DFT results

Sc3CBi (space group Pm-3m), (310) surface | DFT-r2SCAN | surface formation energy: 1.22 J/m²
Pt$_{5}$Ge (space group No. 12) | DFT-r2SCAN | bulk modulus B$_{0}$: 237 GPa
K2SeS2 (space group Cmc21) | r2SCAN+rVV10, for one domain at 0 K | absolute c-axis piezoelectric strain coefficient d$_{33}$: 5.7 pC/N
Hf6CN2 (space group P-31m) | DFT-r2SCAN | modulus of rigidity: 49 GPa | Young's modulus (Y): 135 GPa
LiLa3Se4 (space group Pm-3m) | r2SCAN+rVV10 | median-to-maximum ratio of the plasma frequencies along the three principal axes: 1 | flat-surface absorptance averaged over the solar spectrum: 65 % | visible light transmittance of a film 10 nm thick: 79 % | plasmonic FOM (−Re ε/Im ε) at 633 nm: 0.00 | optical reflectance for 633 nm light: 9 % | polarised reflectance contrast ΔR at 633 nm: 0 points
(021) Sr$_{2}$Pt$_{4}$In$_{3}$ surface (space group No. 64) | DFT-r2SCAN (remark: perhaps lowered by a distortion) | surface formation energy: 0.88 J/m²
(112) AcIr$_{2}$In$_{2}$ surface (space group No. 129) | r2SCAN+rVV10 | surface formation energy: 1.30 J/m²
Cu$_{3}$TaTe$_{2}$S$_{2}$ (space group No. 35) | DFT-r2SCAN | magnetic moment per atom: 0.00 μB per atom
BaMnTeO$_{6}$ (space group No. 149) | DFT-r2SCAN | crystal density: 5.25 g/cm^3 | energy relative to competing phases: -66 meV/atom | E$_{coh}$: 4.76 eV atom⁻¹
Mn$_{5}$GeB$_{2}$ (space group No. 140) | DFT-r2SCAN | bulk modulus B$_{0}$: 126 GPa
Bi2Ir (space group P21/c, no. 14) | DFT-r2SCAN | computed band gap: 0.00 eV; vs experimental value: band gap = 0 eV (monoclinic, a metal, no gap)
Magnéli phase V$_{8}$O$_{15}$ | DFT-r2SCAN | absolute ratio of negative- to positive-Grüneisen mode contributions to thermal expansion at room temperature, calculated with r²SCAN: 0.00 % | r2SCAN full-QHA average linear CTE at room temperature: 7.4 ppm/°C | average αK_T from 300 to 1000 K calculated with r²SCAN: 4.96 MPa/K
WRu$_{4}$Ga$_{3}$ (space group No. 166) | the bands' velocities (r2SCAN, with PBEsol's spin-orbit correction) | plasma frequency (r2SCAN, with any SOC correction): 3.41 eV
Ho3SnTe2 (space group Immm) | DFT-r2SCAN | median-to-maximum ratio of the plasma frequencies along the three principal axes: 0.94 | flat-surface absorptance averaged over the solar spectrum: 60 % | visible light transmittance of a film 10 nm thick: 39 % | plasmonic FOM (−Re ε/Im ε) at 633 nm: 0.00 | optical reflectance for 633 nm light: 37 % | polarised reflectance contrast ΔR at 633 nm: 3 points
ordered Ga$_{0.5}$Al$_{0.5}$N (space group No. 156) | DFT-r2SCAN | high-frequency relative permittivity: 4.76 | lowest zone-center optical phonon frequency: 191 cm-1 | highest phonon frequency at Γ with the non-analytical term correction: 836 cm-1 | Pekar factor 1/ε$_{∞}$ − 1/ε_0: 0.0984; vs experimental value: Ga0.5Al0.5N (alloy, P63mc): electronic permittivity = 4.4 (film, in the basal plane, infrared ellipsometry)
NaYGeO4 (space group Pnma) | an independent-particle absorption spectrum (r2SCAN, shifted to HSE06's gap) | computed optical absorption edge minus bandgap: 0.25 eV | Δn at 589 nm: 0.029 | n(589 nm): 1.74
CoPtAsO$_{6}$ (space group No. 163) | r2SCAN+U (remark: the magnetic order is undecided) | magnetic moment per atom: 0.44 μB per atom
Sr$_{2}$Ta$_{5}$O$_{9}$ (space group No. 123) | DFT-r2SCAN | degree of current spin polarization (negative when minority-spin dominated): 0.00 % | ω$_{p}$,min over all directions: 1.12 eV | largest principal value of the plasma frequency tensor: 3.81 eV | ρλ product: 30.7 10⁻¹⁶ Ω m² | best-axis resistivity scaling figure of merit ρ$_{0}$ × λ: 21.5 10⁻¹⁶ Ω m² | (ρλ)_max (worst axis): 211.7 10⁻¹⁶ Ω m²
YTlSn (space group No. 63) | r2SCAN+rVV10 | E$_{form}$: -0.54 eV atom⁻¹
CsZnBr$_{3}$ (space group No. 12) | r2SCAN+rVV10 | computed band gap: 4.24 eV
double perovskite Ba2NiMoO6 (space group Fm-3m), temperature: 300 | Boltzmann equation in PET-OMat, on a structure that the potential relaxed and DFT didn't (remark: without scattering by spins) | direction-averaged lattice thermal conductivity at room temperature from the phonon BTE with a machine-learning interatomic potential: 5.67 W/m·K | maximum directional lattice thermal conductivity κ$_{lat}$ at room temperature (BTE with MLIP force constants): 5.67 W/m·K | lowest directional lattice thermal conductivity at room temperature from the Boltzmann transport equation with a machine-learning interatomic potential: 5.67 W/m·K | lattice thermal conductivity anisotropy ratio κ$_{max}$/κ$_{min}$ at room temperature (BTE, machine-learned potential): 1.00 | average lattice thermal conductivity without isotope scattering at room temperature from the Boltzmann transport equation with a machine-learned interatomic potential: 5.76 W/m·K | κ$_{L}$ along a at room temperature (MLIP, BTE): 5.67 W/m·K
YCoC$_{2}$ (space group No. 38) | DFT-r2SCAN | bulk modulus B$_{0}$: 179 GPa
HgGa$_{2}$Se$_{3}$ (space group No. 11) | Boltzmann equation in the hybrid HSE06+D3 (remark: relaxed again to a volume 11% smaller than its try's) | mean ratio of phonon linewidth to phonon frequency at room temperature from the Boltzmann equation with HSE06 force constants: 9.50 %
(100) Mg$_{5}$Al$_{2}$Te$_{8}$ surface (space group No. 119) | DFT-r2SCAN | surface formation energy: 0.33 J/m²
monoclinic LiErO$_{2}$ | DFT-r2SCAN | average volume per atom: 12.5 Å^3/atom; vs experimental value: volume = 12.66 Å³/atom (diffraction)
Ho$_{2}$AlS (space group No. 63) | r2SCAN+rVV10 | crystal density: 7.29 g/cm^3 | energy relative to competing phases: 12 meV/atom | density of states at the Fermi level: 0.40 per eV per atom
chalcopyrite MgSiAs$_{2}$ | r2SCAN+rVV10 | maximum thickness-mode coupling k_t² for longitudinal bulk acoustic waves: 0.2 % | maximum longitudinal piezoelectric strain coefficient: 2.1 pC/N | largest e$_{33}$ over all crystal orientations: 0.17 C m⁻² | max. clamped-film piezoelectric constant e31,f: 0.21 C m⁻² | g$_{33}$,max: 21.8 mV m/N | (e$_{31}$,f²/ε)_max: 0.5 GPa
Ba$_{2}$AgCoN$_{2}$ (space group No. 47) | DFT-r2SCAN (remark: without scattering by electrons or spins) | r2SCAN phonon thermal conductivity in the a direction at room temperature from Boltzmann transport theory: 13.38 W/m·K | lattice thermal conductivity along the b axis at room temperature (BTE, r2SCAN): 4.69 W/m·K | lattice contribution to the c-axis thermal conductivity at room temperature from Boltzmann transport theory at the r2SCAN level: 2.13 W/m·K | lattice contribution to the thermal conductivity at room temperature (directional average, single isotope per element, r2SCAN + BTE): 6.75 W/m·K | highest principal lattice thermal conductivity (LTC) at room temperature from an r2SCAN phonon BTE calculation: 13.38 W/m·K
ordered Hf$_{2.5}$Zr$_{0.5}$C$_{2}$ (space group No. 12) | anisotropic Eliashberg theory in r2SCAN | T$_{c}$ (anisotropic Eliashberg, r2SCAN): 13.1 K
cubic CdO2 (space group Pa-3) | r2SCANh | average volume per atom: 12.4 Å^3/atom
Mg$_{2}$Zn$_{17}$ (space group No. 166) | r2SCAN, with independent particles | film extinction coefficient at 248 nm: 2.63 | refractive index n of the film at 248 nm: 0.39
Ba2CaMoO6 (space group I4/m) | DFT-r2SCAN | crystal density: 5.70 g/cm^3 | E$_{coh}$: 5.83 eV atom⁻¹